With r2SCAN, we obtain for NaLi3N4 (Cmmm) a calculated band gap of 0.00 eV. With r2SCAN+rVV10, we obtain for MnRa2O4 (Imm2) a formation enthalpy of -2.59 eV/atom. Calculations on CaCo3V4O12 (R-3) with r2SCAN+U yield a formation enthalpy of -2.21 eV/atom. Calculations on Cs2Al2O9As2 (P-1) with DD-r2SCANH with spin-orbit coupling yield a DD-r²SCANH direct–fundamental gap difference E_g,dir − E_g of 0.04 eV. With r2SCAN, we obtain for Fe3Rh5 (Im-3m) an average volume per atom of 13.7 Å³/atom. Experimentally, LaAlO3 (perovskite, R-3c) has a density of 6.532 g/cm³ (from unit-cell volume). Calculations on cubic LaAlO3 (Pm-3m) with r2SCAN yield a mass density of 6.54 g/cm³, a decomposition energy (negative if stable) of -67 meV per atom and an E_coh of 6.82 eV/atom. Experiment gives La2GeI2 (P-3m1) a volume of 37.29 Å³/atom (diffraction). With vdW-DF-cx, we obtain for La2GeI2 (P-3m1) an average volume per atom of 36.7 Å³/atom. Calculations on NiMnAs (P63mc) with a learned potential, which relaxed it where DFT didn't yield a MLIP-relaxed volume of 14.08 Å³/atom, a formation energy E_f from a purely MLIP-based relaxation of -0.354 eV/atom and an energy above hull after MLIP-only relaxation of 57 meV per atom. With r2SCAN, we obtain for KBS2O8 (C2) a mass density of 2.57 g/cm³, a decomposition energy (negative if stable) of 53 meV per atom and an E_coh of 4.69 eV/atom. Calculations on Pd4SrSi4 (P42/nmc) with r2SCAN yield a mass density of 6.85 g/cm³, an E_coh of 4.71 eV/atom and an electronic density of states at the Fermi level N(E_F) of 0.305 per eV per atom. Calculations on NbRh2Sb (I4/mmm) with r2SCAN yield a mass density of 10.79 g/cm³, an E_coh of 5.37 eV/atom and an electronic density of states at the Fermi level N(E_F) of 0.55 per eV per atom. Calculations on SnLa3S3 (C2) with r2SCAN+rVV10 yield a formation enthalpy of -2.05 eV/atom. With r2SCAN, we obtain for CoMnSi (P-62m) a magnetic moment of 1.42 Bohr magnetons per atom. Calculations on CrTlCl3 (Cc) with a study of an altermagnet's splitting in HSE06 (with r2SCAN+U's k-mesh correction) yield an average altermagnetic splitting ⟨ΔE⟩ from HSE06 of 0.081 eV. With r2SCAN, we obtain for LiMn5Sn2 (P4/mmm) a largest atom-resolved magnetic moment of 4.05 Bohr magnetons and a magnitude of the spin polarisation of the Fermi-level density of states of 0.0 %. Calculations on CrLa2N3 (Immm) with r2SCAN yield a calculated band gap of 0.00 eV.